DFT results

Calculations on rhombohedral MnGeF6 [R-3] with r2SCAN+U shifted to the HSE06 gap yield an onset of direct absorption at 1 per μm of 5.89 eV, a calculated onset above band gap of 0.68 eV, an onset of direct absorption at 10 per μm of 6.72 eV, a direct absorption at 589 nm of 0.00 per μm and an efficiency of an ideal solar cell 0.5 μm thick by direct absorption of 0.0 %. With r2SCAN+rVV10, we obtain for trigonal RuHgKCl6 [P312] a hole mass (in the ab plane) of 7.1 m_e and a hole mass (along c) of 29 m_e. With DFT-r2SCAN, we obtain for orthorhombic NiMo [Cmcm] a unscreened plasma energy of free electrons of 5.70 eV, a least unscreened plasma energy over polarisations of 3.85 eV, a lowest plasmon of 15.55 eV, a sunlight absorbed by an opaque piece of 34 %, a daylight through a 10 nm film of 10 % and a width of hyperbolic range of 0.00 eV. Calculations on hexagonal AcCsO2 [P63/mmc] with DFT-r2SCAN yield an electrons per atom (filled shells, O 2p) of 4.9 and a band centre from the valence band top (filled shells, O 2p) of -0.91 eV. With r2SCAN+rVV10, we obtain for Ag2ZnGeTe4 [I-42m] a mean Bader basin volume (Ag) of 24.7 Å³, a mean Bader basin volume (Zn) of 17.7 Å³, a mean Bader basin volume (Ge) of 21.1 Å³ and a mean Bader basin volume (Te) of 38.1 Å³. Calculations on monoclinic SnUSe3 [P21/m] with DFT-HSE06 yield a calculated least direct gap of 1.17 eV. Calculations on RbNaSr2Br6 [R3] with DFT-HSE06 yield a calculated band gap of 5.67 eV. With r2SCAN+rVV10, we obtain for monoclinic C24H26Cl2N4O12 [P2/c] an elastic constant (C46) of -7.9 GPa. Calculations on orthorhombic CrGaCuO4 [C2221] with r2SCAN+U yield a quadrupole coupling size (Cr) of 9.77 MHz and a highest NQR line (Cr) of 4.96 MHz. With DFT-HSE06, we obtain for monoclinic Sn2Ba3P4 [P21/c] a calculated least direct gap of 1.43 eV, a calculated band gap with spin-orbit coupling of 1.34 eV and a calculated least direct gap with spin-orbit coupling of 1.43 eV. With r2SCAN+rVV10 shifted to the HSE06 gap, we obtain for monoclinic CaCl2F2 [C2/m] a refractive index at 589 nm (along b) of 1.52, a refractive index at 589 nm (at 27° from a) of 1.54 and a refractive index at 589 nm (at 35° from c) of 1.92. With DFT-r2SCAN, we obtain for triclinic Ge11Si18P3 [P1] (remark: metallic, and in good metals electrons carry most of the heat) a bulk over shear modulus of 2.19, a longitudinal sound speed of 6.18 km/s, a transverse sound speed of 3.29 km/s, a mean sound speed of 3.68 km/s, a Debye temperature of 397 K and a minimum lattice thermal conductivity of 0.94 W/(m K). With DFT-r2SCAN, we obtain for kesterite CZGeS a bulk over shear modulus of 2.21, a longitudinal sound speed of 5.50 km/s, a transverse sound speed of 2.92 km/s, a mean sound speed of 3.26 km/s, a Debye temperature of 367 K and a minimum lattice thermal conductivity of 0.90 W/(m K). In experiments on Cu2ZnGeS4 (I-42m), the Debye temperature is 340 K (polycrystal, from elastic constants, from ultrasonic pulse-echo speeds of sound). Calculations on NaNiCo2F8 [Cmmm] with r2SCAN+U yield a site moments (Ni) of -1.73 μB and a site moments (Co) of 2.89 μB. Calculations on tetragonal Sn3Pd12Nb [P4/mmm] with DFT-r2SCAN yield an absorption of a small sphere in water (400 to 700 nm) of 12 μm²/μm³ and an absorption of a small sphere in water (700 to 1350 nm) of 2.7 μm²/μm³. Calculations on rhombohedral UAcCa2O6 [R3] with r2SCAN+U yield an electron density of states mass of 11 m_e, an effective density of conduction states at 300 K of 9.2e+20 per cm³, a distance to the next conduction band of its spin of 0.00 eV, a distance to the conduction bottom of the other spin of 0.21 eV, a hole density of states mass of 29 m_e and an effective density of valence states at 300 K of 3.9e+21 per cm³. With DFT-r2SCAN, we obtain for orthorhombic Al3NiV12 [Pmmm] a nearest neighbours (V–V) of 2.19 Å, a nearest neighbours (V–Ni) of 2.60 Å and a nearest neighbours (V–Al) of 2.62 Å. With r2SCAN shifted to the HSE06 gap, we obtain for monoclinic cesium pentatitanate [C2/m] an onset of direct absorption at 1 per μm of 4.70 eV, a calculated onset above band gap of 0.05 eV, an onset of direct absorption at 10 per μm of 5.18 eV, a direct absorption at 589 nm of 0.00 per μm and an efficiency of an ideal solar cell 0.5 μm thick by direct absorption of 0.0 %. With r2SCAN+rVV10, we obtain for C10H12IN5O3 [P21] an energy above hull of 267 meV/atom, a cohesive energy of 4.69 eV/atom, a density of 2.15 g/cm³ and a formation energy with spin-orbit coupling of -0.201 eV/atom. With DFT-r2SCAN, we obtain for tetragonal Al2GaNi9 [P4/mmm] a plasma frequency of 4.03 eV, a rms Fermi velocity of 3.73 ×10⁵ m/s, a resistivity times mean free path of 12.7 ×10⁻¹⁶ Ω m², a lowest plasma frequency of 3.81 eV, a highest plasma frequency of 4.14 eV and a resistivity times mean free path along best axis of 12.1 ×10⁻¹⁶ Ω m². With DFT-r2SCAN, we obtain for orthorhombic GaZn5Sc6 [Cmmm] a permittivity at 633 nm (ε1) of 1.5 and a permittivity at 633 nm (ε2) of 20. With DFT-r2SCAN, we obtain for cubic Ni5S8 [F-43m] an electrons per atom (filled shells, Ni 3d) of 8.5, a band centre from the Fermi level (filled shells, Ni 3d) of -3.02 eV, an electrons per atom (filled shells, S 3p) of 4.5 and a band centre from the Fermi level (filled shells, S 3p) of -4.18 eV. Calculations on trigonal InSrIO6 [P-31c] with DFT-r2SCAN yield a mean Bader charge (Sr) of 1.72 e, a mean Bader charge (In) of 2.00 e, a mean Bader charge (I) of 3.63 e and a mean Bader charge (O) of -1.23 e. Calculations on orthorhombic AlZr2Se [Cmcm] with DFT-r2SCAN yield a field gradient Vzz (Al) of 0.39 ×10²¹ V/m², a field gradient's asymmetry (Al) of 0.94, a quadrupole coupling size (Al) of 1.40 MHz, a highest NQR line (Al) of 0.373 MHz, a field gradient Vzz (Se) of 1.16 ×10²¹ V/m² and a field gradient's asymmetry (Se) of 0.20.